Calculated properties

[PBE+D3(BJ)] ordered AlP0.5Sb0.5 (#115): calculated Eg = 0.63 eV
[PBEsol] antifluorite K2Te, -1% biaxial strain parallel to (001): crystal density = 2.624 g/cc, average nearest-neighbor distance ⟨dNN⟩ = 3.484 Å, shortest Te–neighbor distance in the first coordination shell = 3.484 Å, longest center-to-vertex distance in the Te coordination polyhedron = 3.484 Å, relative change in the (001) interplanar spacing = 0.801 % [measured: unstrained K2Te (fluorite, Fm-3m): density 2.51 g/cm³ (X-ray)]
[PBEsol] In2ScAlN4 (#166): crystal density = 6.637 g/cc, average nearest-neighbor distance ⟨dNN⟩ = 2.203 Å, lattice parameter a = 3.167 Å, cell length c = 30.91 Å, average distance from the Al site to its 6 nearest neighbors = 2.132 Å
[PET-OMat-S (machine-learned potential)] TiZrVC2 (R3m): elastic stiffness constant C44 = 32.40 GPa, isotropic Poisson ratio (VRH) = 0.322, polycrystalline longitudinal elastic wave velocity vl = 6.721 km s⁻¹, isotropic aggregate VS = 3.447 km s⁻¹, Debye temperature from elastic constants = 493.9 K
[PBE] MgSiO3 (#167): mean atomic volume = 11.1 Å^3/atom [measured: MgSiO3 (Pbca): volume 10.42 Å³/atom (diffraction)]
[PBEsol] CuLaAs2 (#129): calculated Eg = 0.00 eV
[LAK] AlB2-type TaB2: average DOS within approximately ±0.2 eV of the Fermi level = 0.329 states/eV per atom, ⟨vF⟩ = 9.084 10⁵ m/s
[PET-OMAD-S (machine-learned potential)] zinc-blende ZnS: bulk modulus = 76 GPa [measured: bulk modulus 76 GPa (zincblende)]